PdAsSe (P213): calculated and measured properties

Volume: calculated: DFT (PBEsol) 18.71 Å³/atom; DFT-LDA 18.35 Å³/atom; DFT (PBE) 19.65 Å³/atom; r2SCAN meta-GGA 19.31 Å³/atom; r2SCAN+rVV10 19.06 Å³/atom; revTPSS 18.91 Å³/atom; PET-OMAD-S (machine-learned potential) 18.76 Å³/atom; MACE-MPA-0 (machine-learned potential) 19.3 Å³/atom; PET-MAD-S 1.6 (machine-learned potential) 19.37 Å³/atom | measured: 18.87 Å³/atom (diffraction)
Lattice constant a: calculated: DFT (PBEsol) 6.08 Å; r2SCAN meta-GGA 6.143 Å | measured: 6.092 Å; 6.095 Å (ullmannite type, single crystal, synthetic, single-crystal XRD); 6.095 Å (diffraction)